PET-OMAD-S (machine-learned potential) predicts that rock-salt RbH has a shear modulus (Hill average) of 9.06 GPa, a Young's modulus (Hill average) of 22.69 GPa, an elastic constant C11 of 30.85 GPa, an elastic constant C12 of 7.51 GPa, an elastic constant C44 of 7.63 GPa and a Poisson's ratio (Hill average) of 0.253.

DFT-PBEsol predicts that AgAlO2 (P63/mmc) has a shear modulus (Hill average) of 64.18 GPa, a Young's modulus (Hill average) of 171.2 GPa, an elastic constant C11 of 303.2 GPa, an elastic constant C12 of 86.02 GPa and an elastic constant C13 of 73.59 GPa.

DFT-PBEsol predicts that CuAu-ordered InGaP2 (P-4m2) has a shear modulus (Hill average) of 40.45 GPa, a Young's modulus (Hill average) of 102.8 GPa, an elastic constant C11 of 135.8 GPa, an elastic constant C12 of 30.21 GPa and an elastic constant C13 of 56.46 GPa.

SevenNet-0 (machine-learned potential) predicts that MgAuSn (P6₃mc, No. 186) has a shear modulus (Hill average) of 8.08 GPa, a Young's modulus (Hill average) of 23.11 GPa, an elastic constant C11 of 71.09 GPa, an elastic constant C12 of 63.54 GPa, an elastic constant C13 of 44.29 GPa and an elastic constant C33 of 60.96 GPa.

PET-OMAD-S (machine-learned potential) predicts that KI (Fm3̄m, No. 225) has a shear modulus (Hill average) of 5.42 GPa, a Young's modulus (Hill average) of 14.16 GPa, an elastic constant C11 of 27.89 GPa, an elastic constant C12 of 4.42 GPa, an elastic constant C44 of 3.04 GPa and a highest zone-centre vibration of the computed cell of 100.7 cm⁻¹. In experiments on it, the shear modulus is 5.8 GPa (polycrystal, 298 K), the Young's modulus is 15.34 GPa (NaCl structure, polycrystal, 298 K, Voigt-Reuss-Hill average of single-crystal constants, from single-crystal elastic constants), the C11 is 26.7 GPa (single crystal, 293 K, ultrasonic), the C12 is 4.3 GPa (rocksalt) and the C44 is 3.7 GPa (rocksalt).

DFT-PBEsol predicts that zinc-blende BeTe has a shear modulus (Hill average) of 41.23 GPa, a Young's modulus (Hill average) of 100.9 GPa, an elastic constant C11 of 101.2 GPa, an elastic constant C12 of 40.55 GPa and an elastic constant C44 of 50.65 GPa. In experiments on BeTe (F-43m), the C11 is 89 GPa (film, Raman frequencies of folded acoustic phonons).

PET-OMAD-S (machine-learned potential) predicts that CsCl-type CsBr (Pm3̄m, No. 221) (external pressure of 8 GPa) has a shear modulus (Hill average) of 23.41 GPa, a Young's modulus (Hill average) of 61.03 GPa, an elastic constant C11 of 68.65 GPa, an elastic constant C12 of 43.27 GPa, an elastic constant C44 of 35.25 GPa and a Poisson's ratio (Hill average) of 0.303. Measurements on CsBr (CsCl type, Pm-3m) at ambient pressure find a C12 of 8.4 GPa (single crystal, 298 K) and a C44 of 7.5 GPa (single crystal, 298 K). Measurements on CsBr (Pm-3m) at ambient pressure find a Young's modulus of 22.2 GPa (polycrystal, 300 K, Hill average computed from single-crystal elastic constants), a C11 of 30 GPa (300 K) and a Poisson's ratio of 0.262 (polycrystal, 260 K, Hill average computed from single-crystal elastic constants). Measurements on CsBr (cubic, Pm-3m) at ambient pressure find a shear modulus of 8.8 GPa (293 K, polycrystal average from single-crystal data).

DFT-PBEsol predicts that tiemannite (HgSe) (external pressure of 8 GPa) has a shear modulus (Hill average) of 7.22 GPa, a Young's modulus (Hill average) of 21.09 GPa, an elastic constant C11 of 92.93 GPa, an elastic constant C12 of 87.04 GPa, an elastic constant C44 of 12.95 GPa and a Poisson's ratio (Hill average) of 0.461. Experimentally, HgSe (F-43m) at ambient pressure has a shear modulus of 14.8 GPa (isotropic average of measured elastic constants), a C11 of 61 GPa (300 K), a C12 of 51.9 GPa and a Poisson's ratio of 0.361 (isotropic average of measured elastic constants). Experimentally, HgSe (zinc blende, F-43m) at ambient pressure has a C44 of 22.7 GPa (292 K, ultrasound).

PET-OMat-S (machine-learned potential) gives NiCuAl (I4mm, No. 107) a shear modulus (Hill average) of 39.76 GPa, a Young's modulus (Hill average) of 109.5 GPa, an elastic constant C11 of 159.6 GPa, an elastic constant C12 of 154.5 GPa, an elastic constant C13 of 132.3 GPa and an elastic constant C33 of 182.6 GPa.

PET-OMAD-S (machine-learned potential) gives CdPb3F8 (Pm-3m) a shear modulus (Hill average) of 22.24 GPa, a Young's modulus (Hill average) of 61.12 GPa, a highest zone-centre vibration of the computed cell of 335.3 cm⁻¹, an energy of mixing from PbF2 and CdF2 in the Fm-3m structure of 11.86 meV/atom, a Poisson's ratio (Hill average) of 0.374 and a longitudinal speed of sound in a polycrystal of 3.795 km/s.

DFT (LDA) predicts that ScAlN2 (R-3m) has a shear modulus (Hill average) of 171.7 GPa, a Young's modulus (Hill average) of 418.7 GPa, an elastic constant C11 of 504.8 GPa, an elastic constant C12 of 135.5 GPa and an elastic constant C13 of 105.0 GPa.

PET-OMAD-S (machine-learned potential) predicts that Li₂RhIn (F4̄3m, No. 216) has a shear modulus (Hill average) of 25.35 GPa, a Young's modulus (Hill average) of 68.67 GPa, an elastic constant C11 of 92.00 GPa, an elastic constant C12 of 71.99 GPa, an elastic constant C44 of 46.33 GPa and a Poisson's ratio (Hill average) of 0.354.

PET-OMAD-S (machine-learned potential) predicts that C (Fd3̄m, No. 227) (external pressure of 12 GPa) has a shear modulus (Hill average) of 492.2 GPa, a Young's modulus (Hill average) of 1096 GPa, an elastic constant C11 of 1025 GPa, an elastic constant C12 of 195.8 GPa, an elastic constant C44 of 552.0 GPa and a Poisson's ratio (Hill average) of 0.113. Experimentally, C (diamond, Fd-3m) at ambient pressure has a shear modulus of 535.7 GPa, a Young's modulus of 1140 GPa (approximate), a C11 of 1079 GPa (single crystal, 298 K), a C12 of 125 GPa (300 K), a C44 of 575.8 GPa (single crystal, 298 K) and a Poisson's ratio of 0.07 (298 K).

PET-OMAD-S (machine-learned potential) predicts that KSnAs (P6₃mc, No. 186) has a shear modulus (Hill average) of 15.34 GPa, a Young's modulus (Hill average) of 38.60 GPa, an elastic constant C11 of 50.52 GPa, an elastic constant C12 of 18.22 GPa, an elastic constant C13 of 16.73 GPa and an elastic constant C33 of 37.51 GPa.

MACE-MPA-0 (machine-learned potential) gives Rh₂CuAl (Pmm2, No. 25) a shear modulus (Hill average) of 72.36 GPa, a Young's modulus (Hill average) of 191.8 GPa, a Poisson's ratio (Hill average) of 0.325, a longitudinal speed of sound in a polycrystal of 5.554 km/s, a transverse speed of sound in a polycrystal of 2.827 km/s and an elastic Debye temperature of 395.3 K.

PET-OMAD-S (machine-learned potential) predicts that cubic V₃Si has a shear modulus (Hill average) of 86.03 GPa, a Young's modulus (Hill average) of 224.0 GPa, an elastic constant C11 of 315.1 GPa, an elastic constant C12 of 125.2 GPa, an elastic constant C44 of 80.56 GPa and a Poisson's ratio (Hill average) of 0.302. As measured, it has a Young's modulus of 213 GPa (ultrasonic), a C11 of 233.6 GPa (A15, single crystal, 77 K), a C12 of 120.9 GPa (A15, single crystal, 298 K), a C44 of 80.9 GPa (300 K) and a Poisson's ratio of 0.298.

PET-OMAD-S (machine-learned potential) gives GaInBP₃ (P3m1, No. 156) a shear modulus (Hill average) of 35.06 GPa, a Young's modulus (Hill average) of 92.47 GPa, an elastic constant C11 of 130.3 GPa, an elastic constant C12 of 50.78 GPa, an elastic constant C13 of 53.91 GPa and an elastic constant C33 of 202.6 GPa.

DFT-PBEsol predicts that vacancy-ordered double perovskite Cs₂SnBr₆ (Fm3̄m, No. 225) has a shear modulus (Hill average) of 6.16 GPa, a Young's modulus (Hill average) of 15.60 GPa, an elastic constant C11 of 16.91 GPa, an elastic constant C12 of 8.15 GPa, an elastic constant C44 of 7.75 GPa and a highest zone-centre vibration of the computed cell of 205.9 cm⁻¹.

DFT-PBEsol gives Mg₃ZnO₄ (P4/mmm, No. 123) a shear modulus (Hill average) of 109.1 GPa, a Young's modulus (Hill average) of 268.3 GPa, an elastic constant C11 of 321.4 GPa, an elastic constant C12 of 64.94 GPa and an elastic constant C13 of 107.1 GPa.

PET-MAD-S 1.6 (machine-learned potential) gives SrAl₂Ga₂ (P3̄m1, No. 164) a shear modulus (Hill average) of 18.94 GPa, a Young's modulus (Hill average) of 49.83 GPa, an elastic constant C11 of 81.74 GPa, an elastic constant C12 of 31.32 GPa, an elastic constant C13 of 36.10 GPa and an elastic constant C33 of 47.46 GPa.

MACE-MPA-0 (machine-learned potential) predicts that NiRhAl (P3m1, No. 156) has a shear modulus (Hill average) of 70.34 GPa, a Young's modulus (Hill average) of 185.1 GPa, an elastic constant C11 of 270.2 GPa, an elastic constant C12 of 110.4 GPa, an elastic constant C13 of 105.8 GPa and an elastic constant C33 of 328.2 GPa.

DFT-PBEsol predicts that beta-Mg₂Si (+1% strain applied along the [111] axis) has a shear modulus (Hill average) of 46.02 GPa, a Young's modulus (Hill average) of 107.8 GPa, an energy relative to the unstrained cell of 0.703 meV/atom, a uniaxial stress, positive in tension of 1.061 GPa, a Poisson's ratio (Hill average) of 0.172 and a longitudinal speed of sound in a polycrystal of 7.617 km/s. In the lab, unstrained Mg2Si (Fm-3m) shows a shear modulus of 47.6 GPa (Voigt average from measured stiffnesses), a Young's modulus of 117 GPa and a Poisson's ratio of 0.18.

DFT-PBEsol gives cubic Mg₂Sn a shear modulus (Hill average) of 29.02 GPa, a Young's modulus (Hill average) of 71.49 GPa, an elastic constant C11 of 80.87 GPa, an elastic constant C12 of 26.17 GPa, an elastic constant C44 of 30.19 GPa and a highest zone-centre vibration of the computed cell of 286.1 cm⁻¹. When Mg2Sn (Fm-3m) is measured, the shear modulus is 34.2 GPa (single crystal, isotropic average of measured single-crystal elastic constants), the C11 is 82.4 GPa (sound velocities), the C12 is 20.8 GPa and the C44 is 36.6 GPa (sound velocities).

DFT-PBEsol gives AlSb (F-43m) (-1.5% uniaxial strain along [001]) a shear modulus (Hill average) of 29.16 GPa, a Young's modulus (Hill average) of 74.32 GPa, an energy relative to the unstrained cell of 1.072 meV/atom, a uniaxial stress, positive in tension of -0.792 GPa and a Poisson's ratio (Hill average) of 0.274. When unstrained AlSb (F-43m) is measured, the shear modulus is 33 GPa (polycrystal, 298 K) and the Young's modulus is 83 GPa (polycrystal, 298 K). When unstrained AlSb (zincblende, F-43m) is measured, the Poisson's ratio is 0.33.

PET-OMAD-S (machine-learned potential) predicts that In3PSb2 (Imm2) has a shear modulus (Hill average) of 21.16 GPa, a Young's modulus (Hill average) of 55.20 GPa, a Poisson's ratio (Hill average) of 0.304, a Vickers hardness (empirical estimate) of 3.195 GPa, a longitudinal speed of sound in a polycrystal of 3.701 km/s and a transverse speed of sound in a polycrystal of 1.962 km/s.

MACE-MPA-0 (machine-learned potential) predicts that Ta₃Ru₂Al (P4/mmm, No. 123) has a shear modulus (Hill average) of 77.21 GPa, a Young's modulus (Hill average) of 203.7 GPa, an elastic constant C11 of 335.8 GPa, an elastic constant C12 of 147.1 GPa, an elastic constant C13 of 132.8 GPa and an elastic constant C33 of 228.5 GPa.

DFT-PBEsol gives YGaN₂ (P3m1, No. 156) a shear modulus (Hill average) of 37.31 GPa, a Young's modulus (Hill average) of 102.1 GPa, an elastic constant C11 of 186.7 GPa, an elastic constant C12 of 90.46 GPa and an elastic constant C13 of 105.8 GPa.

DFT-PBEsol gives LiH (Fm3̄m, No. 225) a shear modulus (Hill average) of 45.67 GPa, a Young's modulus (Hill average) of 97.52 GPa, an elastic constant C11 of 92.22 GPa, an elastic constant C12 of 10.27 GPa and an elastic constant C44 of 49.10 GPa. In experiments on it, the shear modulus is 35.6 GPa (powder, ultrasonic pulse-echo), the Young's modulus is 79.3 GPa (polycrystal, 298 K, 7Li isotope, Voigt average of single-crystal constants, ultrasound), the C11 is 66.8 GPa (single crystal, 298 K, 7Li isotope, adiabatic), the C12 is 15 GPa (single crystal, ultrasonic) and the C44 is 42.4 GPa (single crystal, ultrasonic sound velocity).

PET-OMAD-S (machine-learned potential) gives hcp Zr a shear modulus (Hill average) of 28.73 GPa, a Young's modulus (Hill average) of 77.69 GPa, an elastic constant C11 of 122.0 GPa, an elastic constant C12 of 66.40 GPa, an elastic constant C13 of 64.92 GPa and an elastic constant C33 of 155.7 GPa. When it is measured, the shear modulus is 34.5 GPa (hcp), the Young's modulus is 98 GPa (hcp), the C11 is 143.4 GPa (single crystal, ultrasonic), the C12 is 72.8 GPa (single crystal, ultrasonic), the C13 is 64.8 GPa (α, single crystal, 73 K) and the C33 is 171.6 GPa (α, single crystal, 73 K).

PET-OMAD-S (machine-learned potential) predicts that Ba₃PbSe₄ (Pm3̄m, No. 221) has a shear modulus (Hill average) of 20.54 GPa, a Young's modulus (Hill average) of 52.55 GPa, a highest zone-centre vibration of the computed cell of 129.1 cm⁻¹, a Poisson's ratio (Hill average) of 0.279, a longitudinal speed of sound in a polycrystal of 3.412 km/s and a transverse speed of sound in a polycrystal of 1.889 km/s.

PET-OMAD-S (machine-learned potential) gives BaAlSiH (Cm) a shear modulus (Hill average) of 36.86 GPa, a Young's modulus (Hill average) of 88.44 GPa, a highest zone-centre vibration of the computed cell of 1216 cm⁻¹, a Poisson's ratio (Hill average) of 0.200, a longitudinal speed of sound in a polycrystal of 4.991 km/s and a transverse speed of sound in a polycrystal of 3.057 km/s.

PET-OMAD-S (machine-learned potential) predicts that CsCl-type BeRh has a shear modulus (Hill average) of 105.0 GPa, a Young's modulus (Hill average) of 269.8 GPa, an elastic constant C11 of 370.5 GPa, an elastic constant C12 of 127.0 GPa, an elastic constant C44 of 95.17 GPa and a Poisson's ratio (Hill average) of 0.284.